Simulation summary

| Formula | Symmetry | Case | lab value | Theory | Remark | Result |
|---|---|---|---|---|---|---|
| monoclinic Cd2Pb3S2Te3 | Cm | - | - | evGW@r²SCAN | - | computed minimum direct band gap 1.334 eV |
| rhombohedral BiTl4Na4Cs4Sb3 | R3m | - | - | DFT-PBEsol | - | computed minimum direct band gap 0.738 eV |
| ScGa5B2N8 | P3m1 | on the lattice of ScAl5B2N8 | - | DFT (LDA) | - | computed minimum direct band gap 2.460 eV |
| orthorhombic TaLiO3 | Pnma | 3 GPa | TaLiO3 (R3c) at ambient pressure: smallest direct gap 4.9 eV (298 K) | TASK | - | computed minimum direct band gap 3.922 eV |
| monoclinic C6H9BrN2Se2 | C2/c | - | - | DD-RSH-CAM | - | computed minimum direct band gap 5.031 eV |
| tetragonal K2SeF2Cl4 | I4/mmm | - | - | WC | - | computed minimum direct band gap 2.894 eV |
| trigonal Zn7SrO8 | P3m1 | at the lattice parameters of CaZn7O8 | - | DFT-HSE06 | - | computed minimum direct band gap 2.708 eV |
| Cu2SiSe3 | Cc | - | - | DFT-HSE06 | - | computed minimum direct band gap 1.369 eV |
| perovskite InBiO3 | Pna21 | - | - | DFT-HSE06 | - | computed minimum direct band gap 4.273 eV |
| rhombohedral BiNaSTe | R3m | - | - | DFT-HSE06 | - | computed minimum direct band gap 2.124 eV |
| trigonal Al5InN6 | P3m1 | -3% biaxial strain parallel to (0001), zero out-of-plane strain | - | HSE06@PBE | - | computed minimum direct band gap 2.492 eV |
| monoclinic ordered In0.4Ga0.6P | Cm | +1.2% [010] uniaxial strain | In0.4Ga0.6P (alloy, F-43m): optical gap 1.85 eV (continuous film 3-3.5 nm thick on GaP(111), ion-implanted and annealed, light absorption edge extrapolation) | DFT-HSE06 | - | computed minimum direct band gap 2.014 eV; E_strained − E_unstrained 1.137 meV atom⁻¹; uniaxial normal stress (compression negative) 1.450 GPa |
| monoclinic SnBa2O2Se2 | P21/m | - | - | WC | - | computed minimum direct band gap 1.620 eV |
| monoclinic ZnPbMg2Te4 | Pm | - | - | DFT-HSE06 | - | computed minimum direct band gap 2.117 eV |
| orthorhombic Zn2Pb2S3Te | Amm2 | 2 GPa | - | DFT-PBEsol | doubtful: the gap is so narrow that the bands may be crossed or inverted | computed minimum direct band gap 0.790 eV |
| orthorhombic SnPbTeSe | Pmm2 | -1.5% [100] uniaxial strain | - | CAM-B3LYP | doubtful | computed minimum direct band gap 2.790 eV |
| Al2Si2P3Br3 | - | atomically thin sheet | - | GW (G0W0 from r²SCAN) | - | computed minimum direct band gap 4.335 eV |
| HfZrSeS5 | Pm | - | - | optPBE-vdW | - | computed minimum direct band gap 1.140 eV |
| monoclinic C8H8I4 | P21/c | +3% strain along the [010] axis, no transverse cell relaxation | - | HSE06+D3(BJ) | - | computed minimum direct band gap 3.607 eV; m_h* (harmonic average over directions) 1.303 mₑ |
| monoclinic C8H4N2 | P21/c | 0.5 GPa | - | HSE06+D3 | - | computed minimum direct band gap 4.240 eV |
| monoclinic SnTi2Hf2S10 | C2/m | under biaxial strain of +1.6% in the (100) plane | - | HSE06+D3(BJ) | - | computed minimum direct band gap 1.550 eV |
| triclinic C6H16Al2Cl4N2 | P-1 | 1 GPa | - | TASK | - | computed minimum direct band gap 7.970 eV |
| triclinic C22H15Cl2O6P | P1 | - | - | DFT (LDA) | - | computed minimum direct band gap 3.302 eV |
| monoclinic C4H7I2NS2 | Cc | 10 GPa | - | HISS | - | computed minimum direct band gap 3.478 eV; m_h* (harmonic average over directions) 1.534 mₑ |
| orthorhombic ordered Fe2Si1.5Ge1.5 | C222 | -1.5% [001] uniaxial strain | - | DFT-PBEsol | doubtful: the gap is so narrow that the bands may be crossed or inverted | computed minimum direct band gap 0.075 eV |
| monoclinic Si | C2/m | under biaxial strain of +2.4% in the (010) plane | Si (Fd-3m): smallest direct gap 3.35 eV (298 K, unstrained, E0' transition at zone centre) | DD-r²SCANH | - | computed minimum direct band gap 1.583 eV |
| β-TeO2 | Pbca | -1.5% biaxial strain in the (001) plane | unstrained TeO2 (Pbca): optical gap 3.7 eV (optical absorption) | AK13 | - | computed minimum direct band gap 3.082 eV |
| orthorhombic ordered ZnSe0.5S0.5 | Pmc21 | - | - | DSH | - | computed minimum direct band gap 3.232 eV; median energy of optical transitions 7.459 eV |
| orthorhombic CN | Pnnm | - | - | DFT-HSE06 | - | computed minimum direct band gap 6.127 eV; m_h* (harmonic average over directions) 0.596 mₑ |
| tetragonal ZrAu3NaTe4 | P-42m | under biaxial strain of -3.6% in the (100) plane | - | DFT-PBEsol | - | computed minimum direct band gap 0.714 eV |
| rhombohedral MgGaInSe4 | R3m | - | - | DFT-PBEsol | doubtful: the gap is so narrow that the bands may be crossed or inverted | computed minimum direct band gap 0.124 eV |
| orthorhombic Ge2N2O | Cmc21 | - | - | DFT-HSE06 | - | computed minimum direct band gap 4.608 eV |